Formula & Space group & Case & experiment & Method & Remark & Highest-frequency Γ mode without LO–TO splitting [cm-1] \\
\hline
LaBrClI & Pm, No. 6 & under +1.12% shear between [100] and [010] & - & HSE06 & without LO-TO splitting & 207 \\
ZrV3B8 & P6/mmm & - & - & PBEsol & without LO-TO splitting & 888 \\
CaLaZnSbO6 & Cm & - & - & r2SCAN & without LO-TO splitting & 710 \\
2H delafossite CuAlO2 & - & -1% equibiaxial strain in (11-20) & unstrained CuAlO2 (delafossite 3R, R-3m): highest zone-centre phonon 773 cm⁻¹ (powder, 300 K, Raman spectroscopy) & r2SCAN & without LO-TO splitting & 879 \\
Ta5Fe & P4/mmm, No. 123 & - & - & MACE-MPA-0 (machine-learned potential) & without LO-TO splitting & 215 \\
FeTe & P63/mmc & on the lattice of PdTe & - & HISS & without LO-TO splitting & 213 \\
CaZn2Si2 & I4/mmm, No. 139 & - & - & r2SCAN & without LO-TO splitting & 460 \\
CaCd3O4 & Pmmm & - & - & r2SCAN & without LO-TO splitting & 448 \\
LuScNb2O8 & I-4m2 & on the lattice of LuScV2O8 & - & PBEsol & without LO-TO splitting & 1009 \\
Cu2GaSi & P4/mmm, No. 123 & - & - & PBEsol & without LO-TO splitting & 251 \\
SrPtSi3 & I4mm, No. 107 & at 5 GPa & - & HSE06 & without LO-TO splitting & 402 \\
RuTe2 & Pa-3, No. 205 & - & highest zone-centre phonon 247 cm⁻¹ (single crystal, 80 K, far-infrared reflectance peak) & PBEsol & without LO-TO splitting & 237 \\
Bi2O2Se & I4/mmm, No. 139 & under +4.5% shear between [001] and [110] & - & AM05 & without LO-TO splitting & 442 \\
Zn2SiGeSe6 & R3, No. 146 & -0.75% uniaxial strain parallel to [0001] & - & r2SCAN+D3(BJ) & without LO-TO splitting & 360 \\
BaBi2ZrO6 & R-3, No. 148 & at 4.5 GPa & - & r2SCAN & without LO-TO splitting & 669 \\
LiMoOsAl & F-43m, No. 216 & +2.4% (001) biaxial strain, out-of-plane dimension fixed & - & r2SCAN & without LO-TO splitting & 450 \\
InGa5ScP7 & R3m, No. 160 & - & - & PBEsol & without LO-TO splitting & 393 \\
ScTiP2 & R-3m, No. 166 & - & - & HSE06 & without LO-TO splitting & 378 \\
Ga3PAs2 & Imm2, No. 44 & - & - & PET-OMAD-S (machine-learned potential) & without LO-TO splitting & 351 \\
Cs2PbBr4 & C2/m & +2% biaxial strain in the (010) plane & - & r2SCAN & without LO-TO splitting & 122 \\
In5As4Sb & R3m, No. 160 & - & - & MACE-MPA-0 (machine-learned potential) & without LO-TO splitting & 208 \\
MoPdNi2Ge2 & P4mm, No. 99 & - & - & SevenNet-0 (machine-learned potential) & without LO-TO splitting & 250 \\
Pt4AgTiCu4 & Pmmm, No. 47 & -1.5% equibiaxial strain in (100) & - & PBEsol & without LO-TO splitting & 273 \\
Cs2Ag2SeTe & P4mm, No. 99 & using the Cs2Na2SeTe cell parameters & - & r2SCAN & without LO-TO splitting & 97 \\